Q: What does HSE06 give for Ru on the Ga site (RuGa) in α-copper(I) gallium oxide (25% Ru doping)?
A: The calculated largest spacing between adjacent energy levels near the Fermi level is 1.683 eV, the calculated gap between the highest occupied and lowest unoccupied levels is 1.683 eV, the net spin magnetic moment per cell is 1 Bohr magnetons and the largest local magnetic moment (spin contribution) is 0.881 Bohr magnetons.
In the lab, undoped CuGaO2 (R-3m) shows a band gap of 2.55 eV (powder, optical absorption).